Simulation summary

At the r2SCAN+rVV10 level, Nb2PtSe2S4 (No. 12) (evaluated at temperature T = 600 K) (remark: metallic, and in good metals electrons carry most of the heat; the lattice part leaves out scattering by electrons, so may be too high) shows an a-axis phonon thermal conductivity κ_ph of 1.2 W/m-K, a lattice thermal conductivity κ_l in the b direction of 12 W/m-K and a lattice thermal conductivity κ_l in the c direction of 4.9 W/m-K.
According to r2SCAN+rVV10, TaSb3S8 (R-3m) (at 300 K) (remark: metallic, and in good metals electrons carry most of the heat; the lattice part leaves out scattering by electrons, so may be too high) has a κ_L of 3.5 W/m-K, a phonon thermal conductivity of the isotopically pure crystal of 3.5 W/m-K, a κ_ph with boundary scattering for 100 nm grains of 2.4 W/m-K, a lattice thermal diffusivity of 2.2 mm²/s, a ρc_v of 1.62 MJ/(m³ K) and a C_v-weighted anharmonic phonon linewidth as % of frequency of 4.0.
According to r2SCAN+U, NbVO4 (No. 12) (evaluated at temperature T = 300 K) has an a-axis phonon thermal conductivity κ_ph of 11 W/m-K, a lattice thermal conductivity κ_l in the b direction of 18 W/m-K and a lattice thermal conductivity κ_l in the c direction of 10 W/m-K.
According to r2SCAN+U, CaV(BO3)2 (No. 2) (evaluated at temperature T = 300 K) has a κ_L of 8.6 W/m-K, a phonon thermal conductivity of the isotopically pure crystal of 8.7 W/m-K, a κ_ph with boundary scattering for 100 nm grains of 6.5 W/m-K, a lattice thermal diffusivity of 3.4 mm²/s, a ρc_v of 2.55 MJ/(m³ K) and a C_v-weighted anharmonic phonon linewidth as % of frequency of 1.6.
At the r2SCAN+rVV10 level, CaAl2Si2-type BaMg2As2 (evaluated at temperature T = 600 K) shows an a-axis phonon thermal conductivity κ_ph of 3.4 W/m-K, a lattice thermal conductivity κ_l in the b direction of 3.4 W/m-K and a lattice thermal conductivity κ_l in the c direction of 2.7 W/m-K.
At the r2SCAN+rVV10 level, RhPS4 (No. 2) (evaluated at temperature T = 300 K) shows a κ_L of 8.5 W/m-K, a phonon thermal conductivity of the isotopically pure crystal of 8.5 W/m-K, a κ_ph with boundary scattering for 100 nm grains of 5.3 W/m-K, a lattice thermal diffusivity of 5.2 mm²/s, a ρc_v of 1.63 MJ/(m³ K) and a C_v-weighted anharmonic phonon linewidth as % of frequency of 0.97.
At the r²SCAN level, BeAl2S4 (No. 121) (evaluated at temperature T = 300 K) shows a κ_L of 27 W/m-K, a phonon thermal conductivity of the isotopically pure crystal of 28 W/m-K, a κ_ph with boundary scattering for 100 nm grains of 12 W/m-K, a lattice thermal diffusivity of 16 mm²/s, a ρc_v of 1.74 MJ/(m³ K) and a C_v-weighted anharmonic phonon linewidth as % of frequency of 0.51.
According to r²SCAN, MgRh2SnO6 (No. 146) (evaluated at temperature T = 300 K) has a κ_L of 26 W/m-K, a phonon thermal conductivity of the isotopically pure crystal of 27 W/m-K, a κ_ph with boundary scattering for 100 nm grains of 11 W/m-K, a lattice thermal diffusivity of 9.3 mm²/s, a ρc_v of 2.79 MJ/(m³ K) and a C_v-weighted anharmonic phonon linewidth as % of frequency of 0.67.
According to r2SCAN+U+rVV10, Rb4MnBr6 (R-3c) (at 300 K) has an a-axis phonon thermal conductivity κ_ph of 0.39 W/m-K, a lattice thermal conductivity κ_l in the b direction of 0.39 W/m-K and a lattice thermal conductivity κ_l in the c direction of 0.53 W/m-K.
According to r²SCAN, tetragonal Fe3B (I-4) (at 300 K) (remark: metallic, and in good metals electrons carry most of the heat; the lattice part leaves out scattering by electrons, so may be too high) has a κ_L of 10 W/m-K, a phonon thermal conductivity of the isotopically pure crystal of 10 W/m-K, a κ_ph with boundary scattering for 100 nm grains of 6.6 W/m-K, a lattice thermal diffusivity of 2.9 mm²/s, a ρc_v of 3.53 MJ/(m³ K) and a C_v-weighted anharmonic phonon linewidth as % of frequency of 0.89.
At the r²SCAN level, ordered ZnSn0.5Si0.5N2 (No. 82) (evaluated at temperature T = 300 K) shows an a-axis phonon thermal conductivity κ_ph of 41 W/m-K, a lattice thermal conductivity κ_l in the b direction of 41 W/m-K and a lattice thermal conductivity κ_l in the c direction of 42 W/m-K.
According to r2SCAN+U, AlWO4 (No. 12) (evaluated at temperature T = 600 K) has an a-axis phonon thermal conductivity κ_ph of 11 W/m-K, a lattice thermal conductivity κ_l in the b direction of 19 W/m-K and a lattice thermal conductivity κ_l in the c direction of 11 W/m-K.
At the r²SCAN level, CdGa4As4S (No. 160) (evaluated at temperature T = 600 K) shows a κ_L of 6.9 W/m-K, a phonon thermal conductivity of the isotopically pure crystal of 7.0 W/m-K, a κ_ph with boundary scattering for 100 nm grains of 4.3 W/m-K, a lattice thermal diffusivity of 3.9 mm²/s, a ρc_v of 1.75 MJ/(m³ K) and a C_v-weighted anharmonic phonon linewidth as % of frequency of 1.7.
According to r²SCAN, Na2Er2O(BO3)2 (No. 14) (evaluated at temperature T = 300 K) has a κ_L of 1.5 W/m-K, a phonon thermal conductivity of the isotopically pure crystal of 1.5 W/m-K, a κ_ph with boundary scattering for 100 nm grains of 1.3 W/m-K, a lattice thermal diffusivity of 0.58 mm²/s, a ρc_v of 2.62 MJ/(m³ K) and a C_v-weighted anharmonic phonon linewidth as % of frequency of 3.7.
According to r2SCAN+rVV10, zinc tungstate (ZnWO4) (No. 15) (evaluated at temperature T = 600 K) has a κ_L of 3.0 W/m-K, a phonon thermal conductivity of the isotopically pure crystal of 3.0 W/m-K, a κ_ph with boundary scattering for 100 nm grains of 2.5 W/m-K, a lattice thermal diffusivity of 0.94 mm²/s, a ρc_v of 3.20 MJ/(m³ K) and a C_v-weighted anharmonic phonon linewidth as % of frequency of 5.6.
At the r2SCAN+rVV10 level, CsCl-type rubidium chloride (evaluated at temperature T = 300 K) shows a κ_L of 1.6 W/m-K, a phonon thermal conductivity of the isotopically pure crystal of 1.6 W/m-K, a κ_ph with boundary scattering for 100 nm grains of 1.1 W/m-K, a lattice thermal diffusivity of 1.2 mm²/s, a ρc_v of 1.38 MJ/(m³ K) and a C_v-weighted anharmonic phonon linewidth as % of frequency of 5.8. When RbCl (Fm-3m) is measured, the thermal conductivity is 2.8 W/(m K) (300 K).